DFT results

C15 Al2Y by r²SCAN -> a 7.849 Å, density 3.925 g/cm^3, average nearest-neighbour interatomic distance 2.935 Å [measured: a = 7.864 Å (X-ray diffraction), density = 3.933 g/cm³ (X-ray density)]
rock-salt LaS (Fm-3m) by PBE -> a 5.878 Å, density 5.593 g/cm^3, average nearest-neighbour interatomic distance 2.939 Å [measured: a = 5.854 Å, density = 5.75 g/cm³ (cubic)]
Sr2ScVO5 (Ima2) by PBE+U -> a 15.54 Å, b-axis lattice constant 5.992 Å, length of lattice vector c 5.774 Å
rhombohedral AuCrS2 (R-3m) by PBEsol -> a 3.451 Å, length of lattice vector c 21.26 Å, density 7.115 g/cm^3, average nearest-neighbour interatomic distance 2.306 Å [measured: a = 3.502, c = 21.531 Å (powder X-ray diffraction)]
Ba2HfZrO6 (P4/mmm), at 4.5 GPa by PBEsol -> a 4.129 Å, length of lattice vector c 8.260 Å, density 7.551 g/cm^3, average nearest-neighbour interatomic distance 2.231 Å, d_min(Hf–first shell) 2.051 Å, longest center-to-vertex distance in the Hf coordination polyhedron 2.065 Å
orthorhombic GeO4Sn (Cmmm), -1.5% uniaxial deformation along [010] by PBEsol -> a 6.438 Å, b-axis lattice constant 6.464 Å, length of lattice vector c 3.075 Å, density 6.627 g/cm^3, average nearest-neighbour interatomic distance 1.925 Å, d_min(Sn–first shell) 2.041 Å
tetragonal GdLaO6V2 (P4/mmm) by PBE (remark: not the ground state) -> a 3.875 Å, length of lattice vector c 7.731 Å, density 7.069 g/cm^3, average nearest-neighbour interatomic distance 2.090 Å
tetragonal Co2FeMn (P4mm) by PBEsol (remark: doubtful) -> a 2.427 Å, length of lattice vector c 6.958 Å, density 9.265 g/cm^3, average nearest-neighbour interatomic distance 2.427 Å, d_min(Co–first shell) 2.427 Å, longest center-to-vertex distance in the Co coordination polyhedron 2.460 Å